DFT results

According to PET-MAD-S 1.6+D3(BJ) (machine-learned potential), In1 N2 Sc1 (C2/m) has a bulk modulus of 199 GPa.
According to PBE+D3(BJ), an ultrathin sheet of O1 S1 Sn2 (biaxial in-plane strain ε = -1%) (remark: doubtful) has an electron affinity of 3.47 eV.
At the MACE-MPA-0 (machine-learned potential) level, Hf1 O4 Sn1 (P-4m2) (at a pressure of 5 GPa) shows a volume of 11.2 Å³ per atom.
At the HSE06 level, an ultrathin sheet of Bi1 Ge1 In1 Te4 (remark: doubtful) shows an electron affinity of 5.10 eV.
According to PBE, C1 Ge5 Sn2 (P3m1) (remark: without LO-TO splitting) has a highest zone-center phonon of 544 cm⁻¹.
According to PBE, NaLaTi2O6 (P4/mmm) (remark: doubtful: it includes the strain energy of another functional's geometry) has a formation energy of -3.05 eV per atom.
Measurements on GeS0.25Se0.75 (alloy, Pnma) find a band gap of 1.27 eV (nanostructure, diffuse reflectance). At the LDA level, Ge4 S1 Se3 (Pm) ((001) plane strained biaxially by -3%, remaining dimensions unchanged) (remark: doubtful: the gap is so narrow that the bands may be crossed or inverted) shows a computed band gap of 0.11 eV.
According to PBE, Ge1 O3 Zn2 (C2) has a density of 5.433 g/cm³, a mean distance to the nearest neighbour of 1.936 Å, a lattice constant a of 10.55 Å, a lattice constant b of 4.535 Å, a lattice constant c of 6.455 Å and a β of the conventional cell of 95.46 °.
At the GW (G0W0 from PBE) level, Na3 S4 Sb1 (I-43m) (sheared by +6.75% between the [001] and [110] axes) shows a computed band gap of 3.32 eV.
According to HSE06@PBE, a sheet of GaSe (+0.5% uniaxial strain along a shortest lattice vector) has an electron affinity of 3.73 eV.
According to MACE-MPA-0 (machine-learned potential), Hf1 O6 Pb2 Ti1 (P4mm) ((001)-plane biaxial strain: -0.8%) has an energy relative to the unstrained cell of 0.703 meV/atom and a mean in-plane stress, positive in tension of -0.912 GPa.
According to PBEsol, Na6 Sn2 Zn1 (C2/m) has a formation energy of -0.16 eV per atom.
According to PBE+D3(BJ), Al2SeS (P-6m2) (+2.4% biaxial strain in the (0001) plane) has a lattice constant a of 3.724 Å, a lattice constant c of 15.82 Å, a density of 2.885 g/cm³, a mean distance to the nearest neighbour of 2.407 Å, a shortest distance from Al to its first shell of neighbours of 2.363 Å and a longest distance from Al to its first shell of neighbours of 2.566 Å.
According to SevenNet-l3i5 (machine-learned potential), Si8 Ta1 Ti3 (Cm) (uniaxial strain ε = +1.2% along [010]) has a volume of 14.6 Å³ per atom.
According to LDA, Al3 As5 Ga2 (R3m) (at the lattice parameters of In2Al3As5) has a mean distance to the nearest neighbour of 2.510 Å and a mean distance from the Ga site to its 4 nearest neighbours of 2.510 Å.
At the r2SCAN level, Cd2 S3 Te3 Zn4 (Cm) shows an electron effective mass of 0.14 electron masses.